At the r²SCAN level, α-Ti shows a volume of 17 Å³ per atom. When it is measured, the volume is 17.66 Å³/atom (diffraction). At the r²SCAN+D3(BJ) level, trigonal HfTi₂S₆ [P3̄1m] shows a volume of 20 Å³ per atom. At the GGA-PBEsol level, V2Sn [I4/mmm] (+1% biaxial strain in the (100) plane) shows a volume of 16 Å³ per atom. According to GGA-PBEsol, trigonal Pb₅SnS₄Se₂ [P3̄m1] (+1.2% (112̄0) biaxial strain) has a volume of 27 Å³ per atom.